Simulation summary

TaMoW2 (space group Fm-3m, #225), on the lattice of TaNbW2; PBEsol; electron-phonon resistivity at 300 K: 5.6 μΩ cm
BaCaZn2Ge2 (space group P-3m1, #164); PBEsol (remark: doubtful); electron-phonon resistivity at 300 K: 94.3 μΩ cm
W5Mo (space group P-3m1); r2SCAN; electron-phonon resistivity at 300 K: 5.1 μΩ cm
LaCo2B2 (space group I4/mmm, #139); PBEsol; electron-phonon resistivity at 300 K: 20.6 μΩ cm [experiment: resistivity = 70 μΩ cm (polycrystal, 300 K, DC four-probe)]
ZrHfAlC (space group P-3m1); r2SCAN; electron-phonon resistivity at 300 K: 18.9 μΩ cm
LaAuGa3 (space group I4mm, #107), on the lattice of LaNiGa3; PBEsol; electron-phonon resistivity at 300 K: 15.8 μΩ cm
Co2Al2Si (space group P-3m1); r2SCAN; electron-phonon resistivity at 300 K: 11.9 μΩ cm
V6RhCo (space group Pm-3); PBEsol; electron-phonon resistivity at 300 K: 34.1 μΩ cm
Al2LaInSi (space group I4mm); r2SCAN; electron-phonon resistivity at 300 K: 40.0 μΩ cm
Y2NiZnSi2 (space group Pmm2, #25); PBEsol; electron-phonon resistivity at 300 K: 37.0 μΩ cm
V6C3N (space group R3, #146); PBEsol; electron-phonon resistivity at 300 K: 63.3 μΩ cm
ZrWNb2 (space group Fm-3m, #225); r2SCAN; electron-phonon resistivity at 300 K: 28.3 μΩ cm
TaTiW6 (space group Cmmm, #65); PBEsol; electron-phonon resistivity at 300 K: 4.9 μΩ cm
Sc6Sn2C (space group Fm-3m, #225), on the lattice of Sc6Sn2O; PBEsol; electron-phonon resistivity at 300 K: 42.5 μΩ cm
Ta5NbC3 (space group P3m1); r2SCAN; electron-phonon resistivity at 300 K: 15.7 μΩ cm
TaRu2RhAl2 (space group P4mm); r2SCAN; electron-phonon resistivity at 300 K: 31.2 μΩ cm
BaCaGa (space group P4/nmm, #129); r2SCAN (remark: doubtful); electron-phonon resistivity at 300 K: 43.1 μΩ cm
BaZn3Al4 (space group P4/mmm, #123); r2SCAN; electron-phonon resistivity at 300 K: 13.0 μΩ cm
ZrTa2Ge2Si4 (space group C222); r2SCAN; electron-phonon resistivity at 300 K: 16.7 μΩ cm
HfZrInGa (space group P4mm, #99); r2SCAN; electron-phonon resistivity at 300 K: 18.9 μΩ cm
WNbC2 (space group Amm2, #38), on the lattice of WMoC2; PBEsol; electron-phonon resistivity at 300 K: 24.1 μΩ cm
Pt5Rh (space group P4/mmm, #123); PBEsol; electron-phonon resistivity at 300 K: 10.6 μΩ cm
Sc3MoSn2N2 (space group P3m1, #156); r2SCAN; electron-phonon resistivity at 300 K: 34.3 μΩ cm
YPt2Cu (space group P4/mmm), on the lattice of YPt2Pd; r2SCAN; electron-phonon resistivity at 300 K: 11.8 μΩ cm